Calculated properties

1. Cd1 Pb3 Se5 Zn1 [Cm]: PET-OMat-S (machine-learned potential) mean atomic volume 27 Å³/atom
2. In2 N1 P1 [P3m1], (112̄0) surface plane, 3.9 Å thick: HSE06 calculated bandgap 2.4 eV
3. Pt1 S4 Se2 Sn2, Se-site Sb in a sheet, substituted fraction x = 1/6: HSE06 (remark: doubtful) conduction band minimum below the vacuum level 5.7 eV
4. rutile MoO2 [P42/mnm], (100) surface, 11.7 Å film: AM05 (remark: doubtful: it includes the strain energy of another functional's geometry) specific surface energy 1.2 J/m²
5. TiPt2TeSSe4, sheet: revPBE (remark: doubtful: it includes the strain energy of another functional's geometry) ΔEf -0.5 eV atom⁻¹
6. Ba1 O6 Sn1 Sr1 Zr1 [Pmmm]: rigid-ion Morse (force field) bulk elastic modulus 166 GPa
7. CuPt-type In₀.₅Ga₀.₅P, (112̄0) surface plane, 4.0 Å thick: LDA (remark: doubtful: it includes the strain energy of another functional's geometry) specific surface energy 0.7 J/m²
8. C1 Hf2 N1 [R3̄m], neutral Hf vacancy, relative to the pure elements, supercell of 28 atoms: PET-MAD-S 1.6 (machine-learned potential) formation enthalpy 4.7 eV
9. Ga6 Ta1 Y1 [I4mm], (100) surface plane, 6.0 Å thick: GGA-PBE work function 4.1 eV
10. Ni2 Pd1 [Immm], (100) surface plane, 6.6 Å thick: MEAM (force field) specific surface energy 1.8 J/m²
11. ordered YAl₂In₀.₅Ga₀.₅N₄ [C2/m]: GGA-PBEsol volumetric mass density 5.758 g/cm3, average nearest-neighbor distance ⟨dNN⟩ 2.112 Å, unit-cell edge length a 10.57 Å, cell length b 6.239 Å, c lattice constant 6.206 Å, angle between the a and c axes of the conventional cell 124.9 deg
12. Ga1 Zr2 [I4/mcm], (100) surface plane, 9.9 Å thick: optB88-vdW mean density of states in a window of roughly ±0.2 eV centred on EF 0.993 states/eV per atom
13. Cl4 Mn1 Na2 [Pbam], neutral Na vacancy, relative to the pure elements, supercell of 28 atoms: PET-OMat-S (machine-learned potential) formation enthalpy 3.1 eV
14. Ba1 Si1 [Cmcm]: SCAN (remark: doubtful) average Fermi velocity 3.319 10⁵ m/s
15. Se1 Te1 [P4/mmm]: WC mean density of states in a window of roughly ±0.4 eV centred on EF 0.584 states/eV per atom
16. HfZrGe2S2 [P4mm], P substituting for S (next to 4 Hf and 1 Zr), 1 in 8: r²SCAN substitution energy 0.8 eV
17. Ni1 Pd1 Si2 [P4mm], (110) surface plane, 6.8 Å thick: GGA-PBE work function 4.7 eV
18. tetradymite-type Sb₂SeTe₂ [R3̄m], 2D form, 2-layer slab: LDA conduction band minimum below the vacuum level 4.7 eV
19. Co2 Fe1 Ni3 Pd2 [Pm]: GGA-PBEsol mean density of states in a window of roughly ±0.4 eV centred on EF 1.127 states/eV per atom, spin polarization P close to the Fermi level -62.50 %, maximum atom-resolved spin moment 2.774 Bohr magnetons, ΔE_mix vs. Pm FeCo₂Ni₅ and Pm FeCo₂Pd₅ 51.73 meV atom⁻¹
20. Al1 As2 Ga2 Sb1 [P3m1], Al-site Cd, substituted fraction x = 1/4: r²SCAN substitution energy 0.9 eV
21. A15 Ti₃Ir, Ir-site Co, substituted fraction x = 1/8: LAK (remark: doubtful: it includes the strain energy of another functional's geometry) substitution energy 2.8 eV
22. In2GaTe3 [P-3m1], neutral In vacancy, 24-atom cell: r²SCAN average outward displacement of the defect's nearest neighbors 0.053 Å, maximum host-atom displacement Δr_max 0.181 Å
23. O3 S1 Sn2 [R3̄m], neutral Sn vacancy (6-fold site), relative to the pure elements, supercell of 24 atoms: SCAN (remark: doubtful: it includes the strain energy of another functional's geometry) formation enthalpy 10.2 eV
24. Ge1 Ir1 [Pnma], (001) surface plane, 6.3 Å thick: r²SCAN calculated bandgap 0.0 eV; vs lab value: bulk Ge1 Ir1 (Pnma): band gap 0 eV (a metal, no gap)